Simulation summary

r2SCAN+U predicts that alpha-NaMnO2 (C2/m) has an E_form of -2.05 eV atom⁻¹.
HSE06 gives tetragonal double perovskite Sr2CdWO6 (No. 87) an E_form of -2.40 eV atom⁻¹.
r²SCAN predicts that ThNi2Be2C (No. 139) has an E_form of -0.27 eV atom⁻¹.
r2SCAN+D4 gives LaGaGeI (R-3m) an E_form of -1.01 eV atom⁻¹.
r²SCAN predicts that RaSr (No. 221) has an E_form of 0.04 eV atom⁻¹.
r2SCAN+D4 predicts that Ar2Hg (No. 164) has an E_form of 0.03 eV atom⁻¹.
r2SCAN+rVV10 gives HgSb2S4 (No. 12) an E_form of -0.27 eV atom⁻¹.
r2SCAN+rVV10 gives ThIr3 (No. 166) an E_form of -0.71 eV atom⁻¹.
r²SCAN predicts that LiB (No. 166) has an E_form of -0.20 eV atom⁻¹.
r²SCAN gives NaTe2O6 (No. 12) an E_form of -1.18 eV atom⁻¹.
r²SCAN gives MgPd2Sn2 (No. 164) an E_form of -0.54 eV atom⁻¹.
r²SCAN predicts that V6FeIr (No. 200) has an E_form of -0.32 eV atom⁻¹.
r²SCAN gives Hf4C3N (No. 221) an E_form of -1.35 eV atom⁻¹.
r2SCAN+rVV10 gives SrPdAs2 (Cmcm) an E_form of -0.89 eV atom⁻¹.
r2SCAN+rVV10 predicts that K2MoSe4 (Pnma) has an E_form of -0.95 eV atom⁻¹.
optB88-vdW gives TiNbSe3S3 (No. 6) an E_form of -0.90 eV atom⁻¹.
PBEsol predicts that CaAgCd (No. 62) has an E_form of -0.34 eV atom⁻¹.
r2SCAN+rVV10 predicts that SrZnI4 (No. 121) has an E_form of -1.26 eV atom⁻¹.
r²SCAN gives MgInAlS4 (No. 82) an E_form of -1.21 eV atom⁻¹.
r²SCAN predicts that Li3In (Fm-3m) has an E_form of -0.28 eV atom⁻¹.
BEEF-vdW predicts that AuCu3-type YPt3 has an E_form of -1.01 eV atom⁻¹. In experiments on it, the formation enthalpy is -348 kJ/mol (give or take 0.021, by direct synthesis calorimetry).
r2SCAN+rVV10 predicts that Li3Zn3Si (P-3m1) has an E_form of -0.20 eV atom⁻¹.
HSE06 gives LaMg3N3 (No. 176) an E_form of -0.81 eV atom⁻¹.
r2SCAN+rVV10 gives Cu5Te3Se2 (No. 59) an E_form of -0.09 eV atom⁻¹.